C12H8FN3 (P-1): calculated and measured properties

Volume
- calculated, r2SCAN+rVV10: 9.4 Å³/atom
- lab: 9.83 Å³/atom (120 K, diffraction)